Simulation summary

We ran EV93 on tetragonal V3Co2 (space group P4/mmm, no. 123) and found that its total magnetic moment per atom is 0.6 Bohr magnetons per atom.

When cubic NaAc2FeS6 (space group Fm-3m, no. 225) is calculated with DFT (PBEsol), the total magnetic moment per atom is 0.3 Bohr magnetons per atom.

When MnFe8Ni3 (space group Pmmm) is calculated with DFT (PBEsol), the total magnetic moment per atom is 2.1 Bohr magnetons per atom.

When hexagonal Co2Sn (space group P6_3/mmc, no. 194) is calculated with r2SCAN meta-GGA, the total magnetic moment per atom is 0.8 Bohr magnetons per atom. In experiments on it, the saturation moment per atom is 0.2667 μB (polycrystal, 10 K, magnetometry).

We ran r2SCAN meta-GGA on cubic Mn8V3CrIr4 (space group Pm-3m, no. 221) (constrained to the Ti8V3CrIr4 lattice) (remark: doubtful) and found that its total magnetic moment per atom is 1.5 Bohr magnetons per atom.

We ran r2SCAN meta-GGA on orthorhombic Ag3CuRu2 (space group Amm2, no. 38) ((001)-plane biaxial strain: +1.5%, cell clamped out of plane) and found that its total magnetic moment per atom is 0.7 Bohr magnetons per atom.

We ran BEEF-vdW on Mg2MnSe3 (space group Imm2) (at 4 GPa) and found that its total magnetic moment per atom is 0.8 Bohr magnetons per atom.

When rhombohedral MgNi2TaO6 (space group R3, no. 146) is calculated with r2SCAN-L, the total magnetic moment per atom is 0.3 Bohr magnetons per atom.

We ran MS-PBEl on cubic MnIr2Zn (space group Fm-3m, no. 225) (remark: not the ground state) and found that its total magnetic moment per atom is 0.8 Bohr magnetons per atom.

When rhombohedral Co3Ni2 (space group R-3m, no. 166) is calculated with r2SCAN meta-GGA, the total magnetic moment per atom is 1.4 Bohr magnetons per atom. As measured, Co0.6Ni0.4 (alloy, Fm-3m) has a saturation moment per atom of 1.33 μB.

We ran mBEEF on tetragonal FeSbO4 (ferric antimonate) (space group I4_1md, no. 109) (magnetic moments reversed on every other (001) plane) and found that its total magnetic moment per atom is 0.0 Bohr magnetons per atom.

When Li7Mn5O12 (space group P2/m) is calculated with HSE06 hybrid DFT, the total magnetic moment per atom is 0.5 Bohr magnetons per atom.